First-principles data

We ran Boltzmann equation in r2SCAN+rVV10 on MgSi₂P₂Cl₂ (R3̄m) and found that its r2SCAN BTE coherent share of κ_lat at 300 K is 1.00 %, its κ_lat anisotropy (most conductive over least conductive direction) at T = 300 K in r2SCAN with a dispersion correction is 35.7, its smallest principal value of the lattice thermal conductivity tensor at 300 K from the Boltzmann transport equation with r²SCAN is 1.17 W m-1 K-1, its mean relative phonon linewidth at 300 K (dispersion-corrected r2SCAN) is 1.1 % and its isotropic average of the lattice thermal conductivity tensor at 300 K (Boltzmann transport, r2SCAN meta-GGA) is 28.16 W m-1 K-1.
When CuGaTe2 (I-42d) is measured, the thermal conductivity is 0.064 W/(cm K) (chalcopyrite). We ran Boltzmann equation in r2SCAN+rVV10 on chalcopyrite copper gallium telluride and found that its r2SCAN BTE coherent share of κ_lat at 300 K is 1.21 %, its r2SCAN Boltzmann-transport lattice thermal conductivity anisotropy (highest/lowest direction) at 300 K is 1.00, its smallest principal value of the lattice thermal conductivity tensor at 300 K from the Boltzmann transport equation with r²SCAN is 13.14 W m-1 K-1, its mean relative phonon linewidth at 300 K (BTE, r2SCAN) is 1.00 % and its isotropic average of the lattice thermal conductivity tensor at 300 K (Boltzmann transport, r2SCAN meta-GGA) is 13.15 W m-1 K-1.
When HgZn₂Sb₃ (P2₁/c) is calculated with Boltzmann equation in r2SCAN, the r2SCAN BTE coherent share of κ_lat at 300 K is 26.28 %, the r2SCAN Boltzmann-transport lattice thermal conductivity anisotropy (highest/lowest direction) at 300 K is 1.22, the smallest principal value of the lattice thermal conductivity tensor at 300 K from the Boltzmann transport equation with r²SCAN is 0.47 W m-1 K-1, the mean relative phonon linewidth at 300 K (BTE, r2SCAN) is 5.21 % and the isotropic average of the lattice thermal conductivity tensor at 300 K (Boltzmann transport, r2SCAN meta-GGA) is 0.53 W m-1 K-1.
In the lab, ZnSnAs2 (I-42d) shows a thermal conductivity of 5.6 W/(m K) (polycrystal, 300 K, flash thermal diffusivity). When chalcopyrite zinc tin arsenide is calculated with Boltzmann equation in r2SCAN+rVV10, the r2SCAN BTE coherent share of κ_lat at 300 K is 1.17 %, the r2SCAN Boltzmann-transport lattice thermal conductivity anisotropy (highest/lowest direction) at 300 K is 1.06, the smallest principal value of the lattice thermal conductivity tensor at 300 K from the Boltzmann transport equation with r²SCAN is 17.69 W m-1 K-1, the mean relative phonon linewidth at 300 K (BTE, r2SCAN) is 1.13 % and the r²SCAN+rVV10 κl,avg at T = 300 K is 18.02 W m-1 K-1.
We ran Boltzmann equation in r2SCAN on KTiTaO₅ (Pnma) and found that its r2SCAN BTE coherent share of κ_lat at 300 K is 17.63 %, its r2SCAN Boltzmann-transport lattice thermal conductivity anisotropy (highest/lowest direction) at 300 K is 4.90, its smallest principal value of the lattice thermal conductivity tensor at 300 K from the Boltzmann transport equation with r²SCAN is 0.88 W m-1 K-1, its mean relative phonon linewidth at 300 K (BTE, r2SCAN) is 3.39 % and its κl,avg at T = 300 K (r²SCAN) is 2.4 W m-1 K-1.
When AlRhO3 (R3m) is calculated with Boltzmann equation in r2SCAN, the r2SCAN BTE coherent share of κ_lat at 300 K is 0.21 %, the r2SCAN Boltzmann-transport lattice thermal conductivity anisotropy (highest/lowest direction) at 300 K is 2.35, the smallest principal value of the lattice thermal conductivity tensor at 300 K from the Boltzmann transport equation with r²SCAN is 47.58 W m-1 K-1, the mean relative phonon linewidth at 300 K (BTE, r2SCAN) is 0.41 % and the isotropic average of the lattice thermal conductivity tensor at 300 K (Boltzmann transport, r2SCAN meta-GGA) is 90.47 W m-1 K-1.
We ran Boltzmann equation in r2SCAN+rVV10 on BaSn₃S₄ (Pm) and found that its r2SCAN BTE coherent share of κ_lat at 300 K is 13.69 %, its r2SCAN Boltzmann-transport lattice thermal conductivity anisotropy (highest/lowest direction) at 300 K is 1.74, its smallest principal value of the lattice thermal conductivity tensor at 300 K from the Boltzmann transport equation with r²SCAN is 0.90 W m-1 K-1, its mean relative phonon linewidth at 300 K (BTE, r2SCAN) is 5.37 % and its isotropic average of the lattice thermal conductivity tensor at 300 K (Boltzmann transport, r2SCAN meta-GGA) is 1.16 W m-1 K-1.
When GdLu₃O₆ (Pm) is calculated with Boltzmann equation in r2SCAN, the r2SCAN BTE coherent share of κ_lat at 300 K is 11.43 % and the mean relative phonon linewidth at 300 K (BTE, r2SCAN) is 2.74 %.
We ran Boltzmann equation in r2SCAN on Ca₂Fe₂N₃ (C2/m) and found that its r2SCAN BTE coherent share of κ_lat at 300 K is 3.35 % and its mean relative phonon linewidth at 300 K (BTE, r2SCAN) is 2.14 %.
When Ca₅Ga₆O₁₄ (Cmc2₁) is calculated with Boltzmann equation in r2SCAN, the r2SCAN BTE coherent share of κ_lat at 300 K is 33.14 % and the mean relative phonon linewidth at 300 K (BTE, r2SCAN) is 3.02 %.
In the lab, AlSb (sphalerite, F-43m) shows a thermal conductivity of 60 W/(m K) (300 K). We ran Boltzmann equation in r2SCAN on aluminum antimonide (P6₃mc) and found that its r2SCAN BTE coherent share of κ_lat at 300 K is 0.09 %, its r2SCAN Boltzmann-transport lattice thermal conductivity anisotropy (highest/lowest direction) at 300 K is 1.18, its smallest principal value of the lattice thermal conductivity tensor at 300 K from the Boltzmann transport equation with r²SCAN is 42.99 W m-1 K-1, its mean relative phonon linewidth at 300 K (BTE, r2SCAN) is 0.17 % and its isotropic average of the lattice thermal conductivity tensor at 300 K (Boltzmann transport, r2SCAN meta-GGA) is 48.26 W m-1 K-1.
We ran Boltzmann equation in r2SCAN on Ca₃CoN₃ (P6₃/m) and found that its r2SCAN BTE coherent share of κ_lat at 300 K is 2.68 % and its mean relative phonon linewidth at 300 K (BTE, r2SCAN) is 1.21 %.
When Ru₂TiSn (I4/mmm) is calculated with Boltzmann equation in r2SCAN+rVV10, the r2SCAN BTE coherent share of κ_lat at 300 K is 1.78 %, the r2SCAN Boltzmann-transport lattice thermal conductivity anisotropy (highest/lowest direction) at 300 K is 1.10, the smallest principal value of the lattice thermal conductivity tensor at 300 K from the Boltzmann transport equation with r²SCAN is 16.61 W m-1 K-1, the mean relative phonon linewidth at 300 K (BTE, r2SCAN) is 0.29 % and the r²SCAN+rVV10 κl,avg at T = 300 K is 17.7 W m-1 K-1.
We ran Boltzmann equation in r2SCAN+rVV10 on bismuth disulfide (C2/m) and found that its r2SCAN BTE coherent share of κ_lat at 300 K is 12.00 %, its r2SCAN Boltzmann-transport lattice thermal conductivity anisotropy (highest/lowest direction) at 300 K is 3.52, its smallest principal value of the lattice thermal conductivity tensor at 300 K from the Boltzmann transport equation with r²SCAN is 0.70 W m-1 K-1, its mean relative phonon linewidth at 300 K (BTE, r2SCAN) is 4.20 % and its isotropic average of the lattice thermal conductivity tensor at 300 K (Boltzmann transport, r2SCAN meta-GGA) is 1.60 W m-1 K-1.
Measurements on SiC (P63mc) find a thermal conductivity of 490 W/(m K) (6H, 300 K). When 6H-silicon carbide (P6₃mc) is calculated with Boltzmann equation in r2SCAN, the r2SCAN BTE coherent share of κ_lat at 300 K is 0.20 %, the lattice thermal conductivity anisotropy κ_max/κ_min at 300 K (r2SCAN) is 1.6, the minimum over directions of the r2SCAN lattice thermal conductivity (LTC) at 300 K is 267.18 W m-1 K-1, the average frequency-normalised phonon broadening at 300 K at the r2SCAN level is 0.1 % and the isotropic average of the lattice thermal conductivity tensor at 300 K (Boltzmann transport, r2SCAN meta-GGA) is 369.51 W m-1 K-1.
When Cd₂AsI (Pmc2₁) is calculated with Boltzmann equation in r2SCAN+rVV10, the r2SCAN BTE coherent share of κ_lat at 300 K is 12.08 %, the r2SCAN Boltzmann-transport lattice thermal conductivity anisotropy (highest/lowest direction) at 300 K is 1.60, the smallest principal value of the lattice thermal conductivity tensor at 300 K from the Boltzmann transport equation with r²SCAN is 0.58 W m-1 K-1, the mean relative phonon linewidth at 300 K (BTE, r2SCAN) is 5.61 % and the r²SCAN+rVV10 κl,avg at T = 300 K is 0.76 W m-1 K-1.
We ran Boltzmann equation in r2SCAN on Na₂LiTaNb₂O₆ (Cmcm) and found that its r2SCAN BTE coherent share of κ_lat at 300 K is 4.16 %, its average frequency-normalised phonon broadening at 300 K at the r2SCAN level is 1.3 % and its isotropic average of the lattice thermal conductivity tensor at 300 K (Boltzmann transport, r2SCAN meta-GGA) is 12.67 W m-1 K-1.
We ran Boltzmann equation in r2SCAN+rVV10 on In₃AsSe₆ (P1̄) and found that its r2SCAN BTE coherent share of κ_lat at 300 K is 19.62 %, its r2SCAN Boltzmann-transport lattice thermal conductivity anisotropy (highest/lowest direction) at 300 K is 2.30, its smallest principal value of the lattice thermal conductivity tensor at 300 K from the Boltzmann transport equation with r²SCAN is 0.58 W m-1 K-1, its mean relative phonon linewidth at 300 K (BTE, r2SCAN) is 3.72 % and its isotropic average of the lattice thermal conductivity tensor at 300 K (Boltzmann transport, r2SCAN meta-GGA) is 0.91 W m-1 K-1.
We ran Boltzmann equation in r2SCAN on CuCd2GaS4 (Cm) and found that its r2SCAN BTE coherent share of κ_lat at 300 K is 4.90 %, its r2SCAN Boltzmann-transport lattice thermal conductivity anisotropy (highest/lowest direction) at 300 K is 1.64, its smallest principal value of the lattice thermal conductivity tensor at 300 K from the Boltzmann transport equation with r²SCAN is 1.88 W m-1 K-1, its mean relative phonon linewidth at 300 K (BTE, r2SCAN) is 4.22 %, its isotropic average of the lattice thermal conductivity tensor at 300 K (Boltzmann transport, r2SCAN meta-GGA) is 2.48 W m-1 K-1 and its isotropically averaged lattice contribution to the thermal conductivity for a crystallite size of 20 nm at 300 K (DFT, r2SCAN) is 0.98 W m-1 K-1.
We ran Boltzmann equation in r2SCAN on Bi₆SeO₁₂ (R3̄) and found that its r2SCAN BTE coherent share of κ_lat at 300 K is 26.19 %, its r2SCAN Boltzmann-transport lattice thermal conductivity anisotropy (highest/lowest direction) at 300 K is 1.69, its smallest principal value of the lattice thermal conductivity tensor at 300 K from the Boltzmann transport equation with r²SCAN is 1.37 W m-1 K-1, its mean relative phonon linewidth at 300 K (BTE, r2SCAN) is 4.75 % and its κl,avg at T = 300 K (r²SCAN) is 1.7 W m-1 K-1.
When Ga₂Si₂O₇ (P2₁/c) is calculated with Boltzmann equation in r2SCAN, the r2SCAN BTE coherent share of κ_lat at 300 K is 3.67 %, the r2SCAN Boltzmann-transport lattice thermal conductivity anisotropy (highest/lowest direction) at 300 K is 1.32, the minimum over directions of the r2SCAN lattice thermal conductivity (LTC) at 300 K is 8.70 W m-1 K-1, the mean relative phonon linewidth at 300 K (BTE, r2SCAN) is 1.48 % and the isotropic average of the lattice thermal conductivity tensor at 300 K (Boltzmann transport, r2SCAN meta-GGA) is 10.19 W m-1 K-1.
We ran Boltzmann equation in r2SCAN on Lu₄HfGe₂O₁₂ (Pmmn) and found that its r2SCAN BTE coherent share of κ_lat at 300 K is 3.92 %, its r2SCAN Boltzmann-transport lattice thermal conductivity anisotropy (highest/lowest direction) at 300 K is 1.19, its smallest principal value of the lattice thermal conductivity tensor at 300 K from the Boltzmann transport equation with r²SCAN is 11.85 W m-1 K-1, its mean relative phonon linewidth at 300 K (BTE, r2SCAN) is 1.31 % and its κl,avg at T = 300 K (r²SCAN) is 12.8 W m-1 K-1.
Experiment gives ZrNiSn (F-43m) a thermal conductivity of 8.8 W/(m K) (half-Heusler, 298 K). When half-Heusler zirconium nickel tin is calculated with Boltzmann equation in r2SCAN, the r2SCAN BTE coherent share of κ_lat at 300 K is 1.00 %, the r2SCAN Boltzmann-transport lattice thermal conductivity anisotropy (highest/lowest direction) at 300 K is 1.00, the smallest principal value of the lattice thermal conductivity tensor at 300 K from the Boltzmann transport equation with r²SCAN is 17.89 W m-1 K-1, the mean relative phonon linewidth at 300 K (BTE, r2SCAN) is 0.50 % and the κl,avg at T = 300 K (r²SCAN) is 17.89 W m-1 K-1.
When YGe2Si6O (R-3m) is calculated with Boltzmann equation in r2SCAN, the r2SCAN BTE coherent share of κ_lat at 300 K is 2.88 %, the average frequency-normalised phonon broadening at 300 K at the r2SCAN level is 0.6 % and the isotropic average of the lattice thermal conductivity tensor at 300 K (Boltzmann transport, r2SCAN meta-GGA) is 22.96 W m-1 K-1.